compound  symmetry  case  theory  remark  top zone-centre optical mode [cm^-1]  measured
ordered InP0.5As0.25Sb0.25  P-4m2, No. 115  biaxially strained by +1.5% in the (001) plane  MACE-MPA-0 (machine-learned potential)  without LO-TO splitting  289  -
ordered Ba0.5Ca0.5O  R-3m, No. 166  -  MACE-MPA-0 (machine-learned potential)  without LO-TO splitting  510  -
Hf2Zr3O10  C2/m  -  SevenNet-0 (machine-learned potential)  without LO-TO splitting  627  -
TiRu2Al  P4/mmm, No. 123  +2% strain applied along the [001] axis  PBE  without LO-TO splitting  334  -
Mn3Pt3SbP2  P-6, No. 174  -  MACE-MPA-0 (machine-learned potential)  without LO-TO splitting  331  -
ordered Cd0.6Hg0.2Zn0.2Se  Cm, No. 8  -  r2SCAN  without LO-TO splitting  207  -
MgZn2Te3  P6_3mc, No. 186  -  PBEsol  without LO-TO splitting  292  -
Cu2ZrWO6  R-3, No. 148  -  PET-MAD-S 1.6 (machine-learned potential)  without LO-TO splitting  806  -
InGa3SeS3  P3m1  +1.6% biaxial strain in the (0001) plane, other dimensions held  PBE+D3(BJ)  without LO-TO splitting  327  -
ordered Sn0.5Ge0.5C3  P-42m, No. 111  -  PBE  without LO-TO splitting  965  -
ZnSc2S2Se2  Cmm2  on the lattice of ZnAl2S2Se2  SevenNet-0+D3(BJ) (machine-learned potential)  without LO-TO splitting  364  -
RhCuAl  P3m1  at 9 GPa  r2SCAN  without LO-TO splitting  393  -
PbGe2SiO8  Pmmm, No. 47  -  r2SCAN  without LO-TO splitting  895  -
KLaHf2O6  P4/mmm, No. 123  P = 3 GPa  PBEsol  without LO-TO splitting  805  -
Sn2Ge5Si5  P1, No. 1  -  PET-OMAD-S (machine-learned potential)  without LO-TO splitting  440  -
rock salt indium nitride  -  -  TPSS  without LO-TO splitting  289  InN (F-43m): highest zone-centre phonon 457 cm⁻¹ (film, Raman scattering)
orthorhombic MgSiN2  Pna21  -1% biaxial strain in the (010) plane  PBEsol  without LO-TO splitting  957  unstrained MgSiN2 (wurtzite-derived orthorhombic, Pna21): highest zone-centre phonon 1026 cm⁻¹ (powder, Raman)
ordered InP0.5Sb0.5  P3m1, No. 156  -  PBEsol  without LO-TO splitting  292  -
β-indium monoselenide  -  -  vdW-DF-cx  without LO-TO splitting  228  highest zone-centre phonon 227 cm⁻¹ (micro-Raman at room temperature)
tantalum pentoxide  Cmmm, No. 65  P = 5 GPa  PET-MAD-S 1.6 (machine-learned potential)  without LO-TO splitting  859  -
CuPt-ordered Ga0.5Al0.5As  R3m, No. 160  -  PET-OMat-S (machine-learned potential)  without LO-TO splitting  348  -
HfW  Pm-3m, No. 221  -  r2SCAN  without LO-TO splitting  161  -
cuprite (cuprous oxide)  -  -  PET-OMat-S (machine-learned potential)  without LO-TO splitting  618  highest zone-centre phonon 605 cm⁻¹ (cuprite, single crystal, infrared reflectance with Kramers-Kronig transformation)
ordered In0.75Ga0.25N  Cm, No. 8  -  MACE-MPA-0 (machine-learned potential)  without LO-TO splitting  588  -